First-principles data

Cs8F48H8Hg7Ti (space group Cm) by DFT-r2SCAN → formation enthalpy -1.89 eV atom⁻¹
In16Nb15O48W (space group P1) by r²SCAN+rVV10 → formation enthalpy -2.27 eV atom⁻¹
NaHoO2 (space group C2/c) by r²SCAN+rVV10 → volumetric mass density 6.93 g/cm³, decomposition energy ΔEd (compound minus competing phases) -133 meV/atom
CaMg2N2 (space group P-3m1), neutral magnesium vacancy by DFT-r2SCAN → vacancy-induced Δμ_tot 1.82 μ_B
O9Sr2V3 (space group Cc) by r²SCAN+U → volumetric mass density 4.23 g/cm³, decomposition energy ΔEd (compound minus competing phases) -6 meV/atom
Ag2HgS2Se2Si(100) surface (space group C2) by the study of adsorption in HSE06+D4 (starting from r²SCAN's structures) → CO adsorption energy (HSE06+D4) -0.28 eV
Cr2B (space group I4/mcm), (321) surface, no spin by DFT-r2SCAN → surface energy σ 3.90 J m⁻²
CoHf9W4(0001) surface (space group P6_3/mmc), without spin polarization by DFT-r2SCAN → surface energy σ 2.42 J m⁻²
Co3Ge4Zr2(111) surface (space group Cmce) by DFT-r2SCAN → surface energy σ 1.55 J m⁻²
BN(0001) surface (space group P6_3/mmc) by r²SCAN+rVV10 → ionization potential (IP) 5.77 eV
KAgMg2F6 (space group P4/mmm) by DFT-r2SCAN → calculated energy band gap 3.75 eV
stannite Cu2HgSnSe4 (space group I-42m), interstitial Ca by the study of a defect (r²SCAN, against HSE06's band edges) → ΔEf of the defect at midgap under optimal growth conditions for its formation 1.93 eV, energy to form the interstitial from its elemental reservoir at a mid-gap Fermi level -2.19 eV
Sc4GeTe3 (space group Cmmm), (201) surface by r²SCAN+rVV10 → electron work function 3.56 eV
Mo4Cr3 (space group I4/mmm), (110) surface, no spin by DFT-r2SCAN → surface energy σ 2.98 J m⁻²
Cu2Pd3Sr(21-30) surface (space group P6/mmm) by r²SCAN+rVV10 → surface energy σ 1.58 J m⁻²
HfRuSi (space group Ima2) by DFT-r2SCAN → energy of fluorine adsorption with the regularized-restored SCAN (r²SCAN) functional -2.095 eV
Sn3Y5 (space group P6_3/mcm) by DFT-r2SCAN → volume per atom 28.6 Å³ per atom; vs lab value: volume = 28.03 Å³/atom (diffraction)
ScZr2Co (space group Pnma), (301) surface, no spin by DFT-r2SCAN → surface energy σ 1.69 J m⁻²
Bi17O36PdY6 (space group P1) by DFT-HSE06 → calculated smallest direct band-gap energy Eg,dir 1.86 eV
Ga2O6Sr3 (space group P2_1) by DFT-r2SCAN → formation enthalpy -2.56 eV atom⁻¹
Sm2In3Sn3 (space group Pmmm) by r²SCAN+rVV10 → volumetric mass density 8.19 g/cm³, decomposition energy ΔEd (compound minus competing phases) 10 meV/atom, total DOS at the Fermi energy 0.41 per eV per atom
As2Rb2Sn (space group Ibam) by r²SCAN+rVV10 → volumetric mass density 4.07 g/cm³, decomposition energy ΔEd (compound minus competing phases) -7 meV/atom, cohesive energy of the solid 2.80 eV atom⁻¹
La8MoO24Sc7 (space group P-1) by DFT-HSE06 → volume per atom 13.2 Å³ per atom
CaCo4Cu3O12 (space group Im-3) by DFT-r2SCAN → calculated energy band gap 0.00 eV
PdTaTe5 (space group Cmcm) by r²SCAN+rVV10 → volumetric mass density 7.81 g/cm³, decomposition energy ΔEd (compound minus competing phases) -11 meV/atom, cohesive energy of the solid 3.98 eV atom⁻¹, total DOS at the Fermi energy 0.24 per eV per atom
TaB (space group Cmcm), (001) surface by DFT-r2SCAN → electron work function 3.59 eV; vs lab value: TaB (Cmcm): work function = 2.9 eV
LaRhSn (space group P-62m) by DFT-r2SCAN → formation enthalpy -0.94 eV atom⁻¹
CoFe2Ga (space group F-43m) by DFT-r2SCAN → surface energy γ of the lowest-energy face in its most stable termination 1.40 J m⁻²
Hg5Se4Te (space group P3m1) by r²SCAN+rVV10 (remark: metallic, and in good metals electrons carry most of the heat) → Debye-averaged speed of sound 1.35 km/s, highest acoustic velocity v_max over all propagation directions 3.17 km/s, lowest elastic wave velocity along any direction 1.08 km/s, Zac (polycrystalline) 22.8 MRayl, Cahill's glass limit of the phonon thermal conductivity at 300 K 0.30 W/m-K
InNb3O9 (space group Cc) by DFT-r2SCAN → volumetric mass density 5.57 g/cm³, decomposition energy ΔEd (compound minus competing phases) 33 meV/atom, cohesive energy of the solid 6.32 eV atom⁻¹
Th2Zr3Si4 (space group P41212), (110) surface by RPBE (remark: on (110), next to Th and Zr) → DFT-RPBE N2 dissociation barrier relative to the adsorbed molecule 0.83 eV, RPBE transition-state energy for N2 dissociation -1.209 eV
AuNaTe (space group F-43m), without spin polarization by r²SCAN+rVV10 → volumetric mass density 7.87 g/cm³, cohesive energy of the solid 3.01 eV atom⁻¹, total DOS at the Fermi energy 0.008 per eV per atom